Simulation summary

* ReSe₄Zr in #65: PET-OMat-S (machine-learned potential) volume 24 Å³ per atom
* Co₇Na₄O₁₆ in #4: PET-OMat-S (machine-learned potential) volume 11 Å³ per atom
* GaPd in #221: PET-OMAD-S (machine-learned potential) volume 14 Å³ per atom [experimental value: GaPd (P213): volume = 14.68 Å³/atom (295 K, diffraction)]
* CV₂ in #60, under an applied pressure of 2.5 GPa: r2SCAN volume 11 Å³ per atom [experimental value: CV2 (Pbcn) at ambient pressure: volume = 10.99 Å³/atom (diffraction)]
* AuGa₆Sr in #123: r2SCAN volume 20 Å³ per atom
* F₂O in #136: vdW-DF-cx volume 14 Å³ per atom
* Bi₂Ca₅O₂ in #123, +3.6% (001) biaxial strain: SOGGA11 volume 27 Å³ per atom
* GeV₅ in #65: BEEF-vdW volume 14 Å³ per atom
* BaHgAsF in P4/nmm: LDA volume 22 Å³ per atom
* Ca₂IrO₄ in #139: LDA volume 12 Å³ per atom [experimental value: Ca2IrO4 (P-62m): volume = 11.70 Å³/atom (diffraction)]
* Al₃CoCu₃ in #160: r2SCAN volume 13 Å³ per atom
* alpha-AuTi, +1.5% (110) biaxial strain: PBEsol volume 17 Å³ per atom [experimental value: unstrained AuTi (Pm-3m): volume = 17.23 Å³/atom (diffraction)]
* ordered In₀.₅Ga₀.₅P₀.₅Sb₀.₅ in #17, +2% (001) biaxial strain: PBEsol volume 27 Å³ per atom
* palmierite-type O₈Sr₃V₂, -1.5% (0001) biaxial strain: PBEsol volume 14 Å³ per atom [experimental value: unstrained O8Sr3V2 (R-3m): volume = 14.10 Å³/atom (diffraction)]
* CeK₃S₈Sb₂ in #14: PBEsol volume 30 Å³ per atom
* Si₄TaZr₅ in #83, +1.2% (001) biaxial strain: r2SCAN volume 18 Å³ per atom
* O₇Sc₂Ti₂ in #227, under an applied pressure of 4 GPa: rigid-ion Morse (force field) volume 11 Å³ per atom
* CuIr₂Zr₃ in #123: PBEsol volume 17 Å³ per atom
* Mn₂PRh₃ in #164: vdW-DF-C09 volume 13 Å³ per atom
* Co6NiTa2Ti2 in P3m1: r²SCAN+rVV10 volume 13 Å³ per atom
* AgCu₄Ga₂LiS₈ in #38, -1% (010) biaxial strain: r2SCAN volume 19 Å³ per atom
* ScSb3Se4TeS in Pm: MACE-MPA-0+D3(BJ) (machine-learned potential) volume 26 Å³ per atom
* C₃Cr₂Hf₂ in #160: MACE-MPA-0 (machine-learned potential) volume 11 Å³ per atom
* Ni₄Si₃Ti in #35: r2SCAN volume 12 Å³ per atom